Computed values

* Nb2MoWSe10 (niobium molybdenum tungsten selenide) in #115: PBEsol atomic volume 27.9 Å³ per atom
* Ru6In5P in Immm, on the lattice of Ru6Al5P: HSE06 calculated energy gap 0.00 eV
* TiIr2Ni in I-4m2, on the lattice of TiCo2Ni: GAM magnetization M 0.00 Bohr magnetons per atom
* CrCoTe (chromium cobalt telluride) in #63, pressurized to 4 GPa: LDA atomic volume 16.2 Å³ per atom
* cadmium sulphide (CdS) in #136: HSE06 calculated minimum vertical band gap 2.290 eV; vs lab value: CdS (P63mc): band gap 2.5 eV (298 K)
* TlYbS2 in P63/mmc: PBEsol (remark: without LO-TO splitting) ω_max(Γ) 286 cm⁻¹
* C4H6N2Te3 in #14: PBEsol+D3(BJ) (remark: doubtful: it includes the strain energy of another functional's geometry) formation energy 0.26 eV/atom
* intermetallic TiW2Al2 in #127: r²SCAN atomic volume 15.4 Å³ per atom
* intermetallic CrSn2 in #140: PBEsol density ρ 8.643 g cm⁻³, mean distance to the closest neighbouring atom 2.714 Å, lattice parameter a 6.576 Å, lattice constant c 5.143 Å, Cr-site bond length averaged over the 10 nearest neighbours 2.742 Å
* Lu6CN2 in #12: r²SCAN density ρ 10.53 g cm⁻³, mean distance to the closest neighbouring atom 2.353 Å, lattice parameter a 15.02 Å, b lattice parameter 3.418 Å, lattice constant c 6.908 Å, angle between the a and c axes of the conventional cell 104.4 °
* intermetallic ScAuSn in #62: PET-MAD-S 1.6 (machine-learned potential) wavenumber of the lowest-lying optical phonon at the Brillouin zone centre (negative if imaginary) 34.13 cm⁻¹
* YPtPO in P4/nmm: SevenNet-0 (machine-learned potential) (remark: doubtful: it relaxed to a cell whose proportions differ from the given one's by over 8%) atomic volume 17.0 Å³ per atom
* delafossite silver aluminate in #166, [11-20] axis strained uniaxially by +1.5%: SCAN electron band mass 0.52 mₑ
* Cu3AgTiTe4 (copper silver titanium telluride) in #23, (001) plane strained biaxially by -0.8%: PBEsol E(ε) − E(0) 0.815 meV/atom, direction-averaged in-plane stress σip (positive for tension) -0.624 GPa
* BaRa2Ga3Si3H3 in #146, using the BaRa2Al3Si3H3 cell parameters: r²SCAN elastic modulus C33 70.43 GPa, elastic modulus C44 39.50 GPa, Poisson's ratio (Hill) 0.178, vL (polycrystal) 4.162 km/s, shear sound speed (polycrystalline) 2.605 km/s, Debye temperature from elastic wave velocities 304.5 K
* Mg3CdSn2O6 in P4mm: rev-vdW-DF2 formation energy -1.79 eV/atom
* MgGeO3 in P4mm: PBEsol (remark: doubtful) directional harmonic mean hole mass ⟨1/mh*⟩⁻¹ 1.177 mₑ
* ordered SnSe0.8Te0.2 in #139: PBEsol power reflection coefficient at 589 nm 67.92 %, index of refraction n for 589 nm light 4.301, optical constant k at λ = 589 nm 5.052, index of refraction n for 193 nm light 1.297, optical constant k at λ = 193 nm 1.757
* stannite Cu2ZnGeS4 in I-42m, +3% uniaxial strain along [001]: HSE06 mean transverse normal strain -1.206 %
* ordered GaSe0.25S0.75 in #12, 44% unlike-species pairs, C2/m ordering: BLYP (remark: doubtful: it includes the strain energy of another functional's geometry) formation energy -0.62 eV/atom
* intermetallic MnPt7 in #65, (001) plane strained biaxially by -0.75%: r²SCAN DOS within ~0.2 eV of EF 1.036 states/eV per atom, spin polarization near the Fermi level 14.46 %, max. atomic spin moment ms 3.918 μB
* C4H6O2 in #14: HSE06+D3 atomic volume 8.6 Å³ per atom; vs lab value: volume 8.96 Å³/atom (180 K, diffraction)
* InAl2GaSb3As in #6: WC (remark: doubtful: it includes the strain energy of another functional's geometry) formation energy -0.13 eV/atom
* Cd4HgSeTe4 in #107: LDA formation energy -0.25 eV/atom
* SiSn in P3m1: GFN1-xTB (tight binding) atomic volume 27.5 Å³ per atom
* intermetallic Ti2CrZn in #123: MACE-MPA-0 (machine-learned potential) atomic volume 14.7 Å³ per atom
* Hf2PtGe (hafnium platinum germanide) in #11: HISS DOS within ~0.2 eV of EF 0.388 states/eV per atom
* L10 FePt in P4/mmm: r²SCAN magnetization M 1.77 Bohr magnetons per atom; vs lab value: net moment 1.7 μB/atom
* CsCl-type uranium antimonide: PET-OMat-S (machine-learned potential) Debye temperature from elastic wave velocities 157.5 K
* Pb4SnS5 (lead tin sulfide) in #166, +4.5% shear deformation between [11-20] and [1-100]: r²SCAN calculated minimum vertical band gap 0.377 eV
* tungsten diarsenide (WAs2) in #36, [001] axis strained uniaxially by -0.5%: r2SCAN-L DOS within ~0.2 eV of EF 0.199 states/eV per atom
* MnCuS2 (manganese copper sulfide) in #166, using the MnPdS2 cell parameters: PBEsol DOS within ~0.2 eV of EF 0.433 states/eV per atom, average band velocity magnitude at EF 3.135 10⁵ m/s, spin polarization near the Fermi level -2.00 %, max. atomic spin moment ms 2.015 μB, orbital magnetic moment of the most magnetic element 0.014 μB